Benchmark for AgH4MoNS4 (I-4)

### Lattice constant a
| source | value | notes |
|---|---|---|
| lab | 7.96 Å | powder diffraction |
| HSE06+D3 | 7.931 Å | calculated |

### Lattice constant c
| source | value | notes |
|---|---|---|
| lab | 5.802 Å | powder diffraction |
| HSE06+D3 | 5.804 Å | calculated |